{"formula": "TiScN₂", "sg": "P4/mmm, no. 123", "xc": "r2SCAN", "formation energy from the elements [eV per atom]": -2.03}
{"formula": "FeNi₂F₆", "sg": "P4₂/mnm, no. 136", "xc": "r2SCAN+U", "mass density [g/cm³]": 4.61, "energy relative to competing phases [meV/atom]": 4}
{"formula": "Ga₃Be₂Ni₆Ti", "sg": "P4mm, no. 99", "xc": "r2SCAN", "shear modulus μ [GPa]": 63, "tensile modulus [GPa]": 170}
{"formula": "MgCdSb2", "sg": "P212121", "case": "(100) surface", "xc": "r2SCAN", "specific surface energy [J m⁻²]": 0.46}
{"formula": "Zn₂CsGeP₃", "sg": "Ama2, no. 40", "xc": "HSE06", "calculated lowest direct bandgap [eV]": 0.75}
{"formula": "Ta₅As₄", "sg": "I4/m, no. 87", "xc": "r2SCAN+rVV10", "magnetization M [μB/atom]": 0.00}
{"formula": "HgCa₂Si", "sg": "Fm-3m, no. 225", "xc": "r2SCAN", "average volume per atom [Å³/atom]": 24.9}
{"formula": "SnHgEr", "sg": "P6₃mc, no. 186", "case": "(10-11) slab", "xc": "r2SCAN", "specific surface energy [J m⁻²]": 0.60}
{"formula": "BiYO₄", "sg": "P2/c, no. 13", "xc": "AMSET without the carriers' screening of phonons (r2SCAN's bands fitted to HSE06's, with spin-orbit coupling)", "Fröhlich scattering fraction for holes in the impurity-free crystal at 600 K [%]": 98, "thermoelectric power factor (PF) anisotropy ratio, best/worst axis, with hole doping optimized for the best axis (AMSET, T = 600 K)": 2.6, "p-type PF_max (AMSET, best axis, 600 K) [μW/(cm K²)]": 2.1, "p-type conductivity at p = 10¹⁹ cm⁻³ and 600 K (AMSET) [S/cm]": 1, "AMSET-calculated mobility at 600 K for a hole concentration of 10¹⁹ cm⁻³ [cm²/Vs]": 0.0}
{"formula": "Sc₃B₃N", "sg": "Cmcm, no. 63", "xc": "PBEsol", "average volume per atom [Å³/atom]": 11.1}
{"formula": "Sb2S2O9", "sg": "P-1", "case": "temperature: 300", "xc": "Boltzmann equation in PET-MAD, on a structure that the potential relaxed and DFT didn't", "MLIP-predicted mean relative line width of the phonon modes at 300 K from the Peierls-Boltzmann equation [%]": 17.20}
{"formula": "In₅As₃P₂", "sg": "Imm2, no. 44", "xc": "HSE06", "calculated band gap [eV]": 0.78, "lab value": "In5As3P2 (alloy, F-43m): band gap 0.79 eV (film, 77 K, photoluminescence)"}
{"formula": "cubic TiBaO₃", "sg": "Pm-3m, no. 221", "xc": "HSE06", "ε_inf": 5.43, "wavenumber of the lowest optical phonon at the Γ point [cm-1]": -246, "ω_max(Γ) with LO–TO splitting [cm-1]": 676, "lab value": "TiBaO3 (tetragonal perovskite, P4mm): electronic permittivity 5.3 (single crystal, ellipsometry)"}
{"formula": "Pt2AuO6", "sg": "P42/mnm", "xc": "r2SCAN, intrinsic part, bands filled at 300 K", "r2SCAN SHC [ħ/e S/cm]": 72, "collinear spin Hall conductivity from r2SCAN with spins parallel to the spin current [ħ/e S/cm]": 129}
{"formula": "Nb₇HfBaK₇O₂₄", "sg": "R3m, no. 160", "xc": "r2SCAN", "piezoelectric coefficient e33 along the direction of its maximum [C/m2]": 5.50, "largest d33 over all crystal orientations [pC/N]": 50.4, "largest g33 over all crystal orientations [mV m/N]": 82.6, "maximum shear-mode piezoelectric charge coefficient [pC/N]": 98.2, "hydrostatic piezoelectric coefficient dh [pC/N]": 16.7, "highest piezoelectric coupling k² for thickness-longitudinal vibration [%]": 33.9}
{"formula": "MoTcB4", "sg": "Pmmn", "xc": "r2SCAN", "magnetization M [μB/atom]": 0.00}
{"formula": "Al₂Rh₂Ru₂TiZr", "sg": "P-4m2, no. 115", "case": "temperature: 300", "xc": "r2SCAN", "remark": "without scattering by electrons", "highest principal lattice thermal conductivity (LTC) at 300 K from an r2SCAN phonon BTE calculation [W m⁻¹ K⁻¹]": 20.50, "directionally averaged lattice thermal conductivity κl at 300 K for a monoisotopic composition (Peierls–Boltzmann equation, r2SCAN) [W m⁻¹ K⁻¹]": 21.88, "lattice contribution to the thermal conductivity along a at 300 K (Boltzmann transport, r2SCAN functional) [W m⁻¹ K⁻¹]": 20.19, "BTE-calculated b-direction phonon thermal conductivity κph at 300 K in r2SCAN [W m⁻¹ K⁻¹]": 20.19, "κph ∥ c (300 K, BTE, r2SCAN) [W m⁻¹ K⁻¹]": 20.50}
{"formula": "half-Heusler TiCoSb", "sg": "F-43m", "xc": "strained cells' levels (r2SCAN, without spin-orbit coupling)", "hole deformation potential Ξh [eV]": 1.6}
{"formula": "TcMo₂Se", "sg": "P4/nmm, no. 129", "xc": "r2SCAN", "formation energy from the elements [eV per atom]": -0.06}
{"formula": "Zr₄Na₃Se₇", "sg": "R3, no. 146", "xc": "r2SCAN, for the best-conducting or the mean polarisation", "remark": "above a zero of ε1 at 1.78 eV that is too damped to count", "lowest plasmon excitation energy (polarization-averaged or polarized along the best-conducting direction) [eV]": 18.02}
{"formula": "SnZn₂LiO₄", "sg": "I-42m, no. 121", "xc": "r2SCAN", "average volume per atom [Å³/atom]": 12.6}
{"formula": "CsIn2Bi2", "sg": "I4/mmm", "xc": "a learned potential, on a structure that the potential relaxed and DFT didn't", "MLIP-relaxed volume (no DFT relaxation) [Å³/atom]": 37.15, "E_f (MLIP energy and geometry, not DFT-relaxed) [eV per atom]": -0.284, "ML-potential decomposition energy (negative if stable, structure relaxed by the potential and not by DFT) [meV/atom]": -36}
{"formula": "Al₅ScN₅", "sg": "P3m1, no. 156", "xc": "r2SCAN", "average volume per atom [Å³/atom]": 11.4}
{"formula": "Ca2Bi2TeI2", "sg": "R-3m", "xc": "HSE06+D3", "formation energy from the elements [eV per atom]": -1.27}